Simulation summary

triclinic Hg$_{8}$Pb$_{3}$ (No. 2); r²SCAN; compression modulus 31 GPa
tetragonal YPt$_{7}$Ge$_{2}$ (No. 139); r²SCAN; compression modulus 194 GPa
trigonal BiCo$_{2}$O$_{6}$ (No. 162); r²SCAN+U; compression modulus 192 GPa
Heusler Ru2MnGa (Fm-3m); r²SCAN; compression modulus 226 GPa
cubic Ho$_{3}$Ni$_{6}$Al$_{2}$ (No. 229); r²SCAN; compression modulus 113 GPa
monoclinic Sc$_{2}$NiSi (No. 11); r²SCAN+rVV10; compression modulus 102 GPa
rhombohedral Pt$_{2}$AuZn$_{4}$ (No. 166); r²SCAN; compression modulus 142 GPa
Th2Mn2C3 (C2/m); r²SCAN; compression modulus 117 GPa
rhombohedral Ti$_{4}$CN$_{3}$ (No. 166); r²SCAN+rVV10; compression modulus 292 GPa
cubic Ni$_{2}$TiSi (No. 225); r²SCAN; compression modulus 208 GPa
hexagonal Ho$_{3}$N$_{2}$Se (No. 194); r²SCAN; compression modulus 139 GPa
triclinic Bi$_{4}$O$_{7}$ (No. 2); r²SCAN; compression modulus 80 GPa [measured: bulk modulus = 101 GPa (synchrotron powder XRD in a diamond anvil cell)]
orthorhombic La$_{3}$RuIn (No. 63); r²SCAN; compression modulus 40 GPa
triclinic Lu(SeO$_{3}$)F (No. 2); r²SCAN; compression modulus 41 GPa
PtAu3 (P4/mmm); r²SCAN; compression modulus 178 GPa
tetragonal Ta$_{2}$W$_{5}$ (No. 139); r²SCAN; compression modulus 287 GPa
cubic In$_{5}$Se$_{8}$ (No. 216); r²SCAN; compression modulus 44 GPa
orthorhombic Zn$_{2}$SiTe$_{4}$ (No. 62); r²SCAN; compression modulus 29 GPa
tetragonal HfZr$_{4}$N$_{4}$ (No. 87); r²SCAN; compression modulus 223 GPa
trigonal Rb$_{2}$TeO$_{3}$ (No. 147); r²SCAN; compression modulus 24 GPa
ZnAlBS4 (I-4); r²SCAN+rVV10; compression modulus 70 GPa
SbSe2 (C2/m); r²SCAN; compression modulus 22 GPa
beta-Ag$_{2}$Se; r²SCAN+rVV10; compression modulus 73 GPa
LuAlO$_{3}$ perovskite; r²SCAN+rVV10; compression modulus 226 GPa
tetragonal Rb$_{5}$CuO$_{2}$S (No. 123); r²SCAN+rVV10; compression modulus 27 GPa
USi3 (Pm-3m); r²SCAN; compression modulus 122 GPa
tetragonal NdMn$_{2}$Si$_{2}$ (No. 139); r²SCAN; compression modulus 91 GPa
orthorhombic ordered Mg$_{0.4}$Cd$_{0.2}$Zn$_{0.4}$Se (No. 36); r²SCAN+rVV10; compression modulus 57 GPa
cubic Mn$_{5}$PdS$_{8}$ (No. 216); r²SCAN; compression modulus 77 GPa
tetragonal Ba$_{2}$HfO$_{4}$ (No. 139); r²SCAN; compression modulus 120 GPa
La3Co2TlSn6 (Cmmm); r²SCAN+rVV10; compression modulus 75 GPa
tetragonal Mn$_{3}$Si (No. 82); r²SCAN; compression modulus 82 GPa